Simulation summary

| Compound | Symmetry | Case | Theory | Remark | Result | experimental value |
|---|---|---|---|---|---|---|
| WReS4 | Cm | - | PBE+D3(BJ) | - | cell parameter a 12.21 angstrom; b-axis length 3.133 angstrom; c-axis length 5.461 angstrom; volumetric mass density 8.016 g/cc; average nearest-neighbor distance 2.391 angstrom; conventional unit cell angle β 98.80 deg | - |
| orthorhombic nickel germanide | Pnma | - | GGA-PBEsol | - | cell parameter a 5.322 angstrom; b-axis length 3.429 angstrom; c-axis length 5.745 angstrom; volumetric mass density 8.320 g/cc; average nearest-neighbor distance 2.323 angstrom; shortest interatomic contact 2.323 angstrom | a = 5.4, b = 3.45, c = 5.85 Å (powder, X-ray diffraction, on the paper's own axes) |
| Sn3Ge4Si5 | P3m1 | - | r²SCAN | - | cell parameter a 4.085 angstrom; c-axis length 20.30 angstrom | - |
| Fe2NiB3 | Cmcm | Mn substituting for Fe (site 1 of 2), 12.5% Mn | GGA-PBEsol | - | cell parameter a 2.862 angstrom; b-axis length 22.03 angstrom; c-axis length 2.957 angstrom; average of the 7 shortest interatomic distances from the doping site 2.112 angstrom; relative change in mean atomic volume 0.377 % | - |
| ordered Ge0.7Si0.3 | R3m | - | GGA-PBE | - | cell parameter a 4.004 angstrom; c-axis length 49.01 angstrom | - |
| Hf3W3C5 | Cm | Ta on the Hf site (site 1 of 2), doped with 16.7% tantalum | r²SCAN | - | cell parameter a 5.465 angstrom; b-axis length 9.442 angstrom; c-axis length 5.468 angstrom; average of the 5 shortest interatomic distances from the doping site 2.199 angstrom; relative change in mean atomic volume -1.009 % | - |
| GeSi11 | P-4m2 | - | GGA-PBE | - | cell parameter a 3.883 angstrom; c-axis length 16.45 angstrom | - |
| silicon carbide | Cm | Al on the Si site (site 5 of 5), site fraction 1/15 | r²SCAN | - | cell parameter a 10.50 angstrom; b-axis length 3.042 angstrom; c-axis length 7.789 angstrom; average of the 3 shortest interatomic distances from the doping site 1.975 angstrom; relative change in mean atomic volume 1.394 % | - |
| ordered Si0.5Ge0.5 | Imm2 | - | GGA-PBEsol | - | cell parameter a 3.926 angstrom; b-axis length 3.932 angstrom; c-axis length 16.67 angstrom | - |
| IrCoNiSi6 | Imm2 | - | GGA-PBEsol | - | cell parameter a 3.824 angstrom; b-axis length 5.527 angstrom; c-axis length 11.51 angstrom | - |
| ordered Hf0.5Ti0.5H2 | R-3m | Zr on the Hf site, doped with 14.3% zirconium | GGA-PBE | - | cell parameter a 3.301 angstrom; c-axis length 15.41 angstrom; average of the 8 shortest interatomic distances from the doping site 2.042 angstrom; relative change in mean atomic volume 0.426 % | - |
| LiTi2O4 | Imm2 | - | r²SCAN | - | cell parameter a 3.804 angstrom; b-axis length 4.033 angstrom; c-axis length 9.034 angstrom | - |
| L21 LuAu2In | - | Al on the In site, doped with 12.5% aluminum | r²SCAN | - | cell parameter a 6.848 angstrom; average of the 8 shortest interatomic distances from the doping site 2.791 angstrom; relative change in mean atomic volume -0.953 % | - |
| PtNiGeSi | Pmm2 | - | GGA-PBEsol | - | cell parameter a 3.338 angstrom; b-axis length 3.360 angstrom; c-axis length 4.879 angstrom; volumetric mass density 10.76 g/cc; average nearest-neighbor distance 2.357 angstrom; shortest interatomic contact 2.350 angstrom | - |
| ordered GaTe0.5Se0.5 | P-3m1 | - | PBE+D3(BJ) | - | cell parameter a 3.932 angstrom; c-axis length 16.24 angstrom; volumetric mass density 5.284 g/cc; average nearest-neighbor distance 2.512 angstrom; average spacing between adjacent layers 8.121 angstrom | - |
| CdHgSTe | P3m1 | Cl on the S site (next to 1 Cd and 3 Hg), site fraction 1/8 | GGA-PBEsol | - | cell parameter a 4.420 angstrom; c-axis length 14.26 angstrom; average of the 4 shortest interatomic distances from the doping site 2.902 angstrom; relative change in mean atomic volume 1.939 % | - |
| AgTaS3 | Cmcm | Zr on the Ta site, site fraction 1/6 | GGA-PBE | - | cell parameter a 3.440 angstrom; b-axis length 14.14 angstrom; c-axis length 7.820 angstrom; average of the 8 shortest interatomic distances from the doping site 2.643 angstrom; relative change in mean atomic volume 0.677 % | - |
| iron(III) oxide | R-3c | Ni on the Fe site, doped with 25% nickel | LDA | doubtful | cell parameter a 4.717 angstrom; c-axis length 12.93 angstrom; average of the 6 shortest interatomic distances from the doping site 1.936 angstrom; relative change in mean atomic volume 0.790 % | - |
| Al2B3As5 | Cm | - | GGA-PBEsol | - | cell parameter a 6.250 angstrom; b-axis length 3.608 angstrom; c-axis length 15.36 angstrom | - |
| ordered In0.5Ga0.5N | P3m1 | Si on the Ga site (site 2 of 3), site fraction 1/9 | GGA-PBE | - | cell parameter a 3.384 angstrom; c-axis length 16.71 angstrom; average of the 4 shortest interatomic distances from the doping site 1.826 angstrom; relative change in mean atomic volume -0.625 % | - |
| ordered Mg0.8Cd0.2O | Immm | - | GGA-PBE | - | cell parameter a 3.070 angstrom; b-axis length 4.407 angstrom; c-axis length 15.55 angstrom; volumetric mass density 4.573 g/cc; average nearest-neighbor distance 2.120 angstrom; mean interatomic distance between cadmium and its 6 nearest neighbouring atoms 2.297 angstrom | - |
| In2ScGaO6 | R3 | Cd on the Ga site, site fraction 1/4 | GGA-PBEsol | - | cell parameter a 5.365 angstrom; c-axis length 14.27 angstrom; average of the 6 shortest interatomic distances from the doping site 2.216 angstrom; relative change in mean atomic volume 2.410 % | - |
| ZrSnO4 | Cmmm | Al on the Sn site, site fraction 1/4 | LDA | - | cell parameter a 6.710 angstrom; b-axis length 6.751 angstrom; c-axis length 3.159 angstrom; average of the 6 shortest interatomic distances from the doping site 1.946 angstrom; relative change in mean atomic volume -2.752 % | - |
| ordered HgS0.2Te0.8 | Imm2 | - | GGA-PBEsol | - | cell parameter a 4.531 angstrom; b-axis length 22.64 angstrom; c-axis length 6.353 angstrom | - |
| Pb3ZrTi2O9 | Cmm2 | - | GGA-PBE | - | cell parameter a 5.574 angstrom; b-axis length 16.72 angstrom; c-axis length 4.594 angstrom | - |
| RuIrSi4 | P4/mmm | Co on the Ru site, site fraction 1/4 | GGA-PBE | - | cell parameter a 3.997 angstrom; c-axis length 5.681 angstrom; average of the 8 shortest interatomic distances from the doping site 2.327 angstrom; relative change in mean atomic volume -1.891 % | - |
| Fe5Co | Cmmm | Ni on the Co site, doped with 11.1% nickel | GGA-PBE | - | cell parameter a 2.834 angstrom; b-axis length 4.016 angstrom; c-axis length 12.07 angstrom; average of the 8 shortest interatomic distances from the doping site 2.472 angstrom; relative change in mean atomic volume 0.018 % | - |
| ordered Hf0.5Zr0.5Ge | Pmmn | - | GGA-PBE | - | cell parameter a 3.967 angstrom; b-axis length 7.629 angstrom; c-axis length 5.069 angstrom; volumetric mass density 8.982 g/cc; average nearest-neighbor distance 2.754 angstrom; shortest interatomic contact 2.751 angstrom | - |
| WSnS3Se | - | ultrathin sheet | GGA-PBE | - | cell parameter a 3.419 angstrom; b-axis length 6.492 angstrom; average nearest-neighbor distance 2.468 angstrom; separation of the outermost nuclei along the surface normal 3.151 angstrom; mean interatomic distance between tin and its 6 nearest neighbouring atoms 2.744 angstrom | - |
| 6H-zinc sulphide | - | Li on the Zn site (site 2 of 3), site fraction 1/18 | GGA-PBEsol | - | cell parameter a 3.788 angstrom; c-axis length 18.59 angstrom; average of the 4 shortest interatomic distances from the doping site 2.356 angstrom; relative change in mean atomic volume -0.106 % | - |
| Sc3InN4 | P4/mmm | C substituting for N (next to 1 In and 5 Sc), 1 in 16 | r²SCAN | - | cell parameter a 3.220 angstrom; c-axis length 9.105 angstrom; average of the 6 shortest interatomic distances from the doping site 2.289 angstrom; relative change in mean atomic volume 0.723 % | - |
| K2CdSe2O6 | R-3m | - | r²SCAN | - | cell parameter a 5.710 angstrom; c-axis length 18.92 angstrom | a = 5.697, c = 18.949 Å (298 K, diffraction) |